tetragonal TbPO$_{4}$ | vdW-DF2 | enthalpy of formation: -3.18 eV/atom; vs experiment: formation enthalpy -1969 kJ/mol (powder, 298.15 K, oxide-melt solution calorimetry)
jadarite LiNaHSiB$_{3}$O$_{8}$ | B3LYP | enthalpy of formation: -2.55 eV/atom
Ni3(BO3)2 in Pnnm | r2SCANh | enthalpy of formation: -2.01 eV/atom
tetragonal Fe$_{2}$Ge$_{3}$ in P-4c2 | r2SCAN+D4 | enthalpy of formation: 0.07 eV/atom
defect chalcopyrite In$_{2}$HgTe$_{4}$ | optB86b-vdW | enthalpy of formation: -0.24 eV/atom
cubic UO in Fm-3m | RPBE | enthalpy of formation: -2.09 eV/atom
cubic MgO in Fm-3m, on the r2SCAN structure | RPA | enthalpy of formation: -3.07 eV/atom; vs experiment: formation enthalpy -602 kJ/mol (298 K)
haydeeite (Cu$_{3}$MgO$_{6}$H$_{6}$Cl$_{2}$) | PBE | enthalpy of formation: -1.04 eV/atom
rutile ZnF2 in P42/mnm | PBE0 | enthalpy of formation: -2.51 eV/atom; vs experiment: formation enthalpy -764.4 kJ/mol (298 K, fluorine bomb calorimetry)
hexagonal AuEuSb in P6$_{3}$/mmc | PBE+D3 | enthalpy of formation: -0.88 eV/atom
monoclinic Mo$_{3}$Al$_{2}$O$_{12}$ | revPBE+D3 (remark: D3 may have made this false) | enthalpy of formation: -2.17 eV/atom
FeB-type YNi in Pnma | rev-vdW-DF2 | enthalpy of formation: -0.48 eV/atom
hexagonal Sn$_{3}$Hf$_{5}$ in P6$_{3}$/mcm | r2SCAN | enthalpy of formation: -0.44 eV/atom
orthorhombic RbPSe$_{6}$ in Pca2$_{1}$ | vdW-DF-cx | enthalpy of formation: -0.33 eV/atom
γ′-Ni3Al in Pm-3m | r2SCANh | enthalpy of formation: -0.45 eV/atom; vs experiment: formation enthalpy -162 kJ/mol, or -0.4198 eV/atom (solution calorimetry)
cubic Cr$_{2}$FeO$_{4}$ in Fd-3m | PBEsol | enthalpy of formation: -1.70 eV/atom; vs experiment: formation enthalpy -1458.6 kJ/mol (chromite, 298 K)
CuAl2O4 in Fd-3m | PET-OMat (a learned potential that was trained on PBE), at its own relaxed structure and not DFT's | enthalpy of formation: -2.26 eV/atom; vs experiment: formation enthalpy -1824 kJ/mol (powder, DSC of the reaction with CO)
cubic WZnBa$_{2}$O$_{6}$ in Fm-3m | LDA | enthalpy of formation: -2.81 eV/atom
Heusler SnVNi$_{2}$ in Fm-3m | revPBE | enthalpy of formation: -0.10 eV/atom
rhombohedral Tl$_{2}$O in R-3m | r2SCAN+D3 | enthalpy of formation: -0.67 eV/atom; vs experiment: formation enthalpy -178.7 kJ/mol (298 K)
thenardite-type Ag$_{2}$SO$_{4}$ | vdW-DF3-opt2 | enthalpy of formation: -0.92 eV/atom; vs experiment: formation enthalpy -716 kJ/mol, or -1.06 eV/atom (298.15 K, evaluated thermochemical table)
alpha-Zn$_{2}$BaAs$_{2}$ in Pnma | revPBE | enthalpy of formation: -0.66 eV/atom
C15 Al$_{2}$Ca | r2SCAN | enthalpy of formation: -0.37 eV/atom; vs experiment: formation enthalpy -100 kJ/mol
antifluorite Na$_{2}$S | rVV10 | enthalpy of formation: -1.17 eV/atom; vs experiment: formation enthalpy -364.8 kJ/mol, or -1.26 eV/atom (298 K)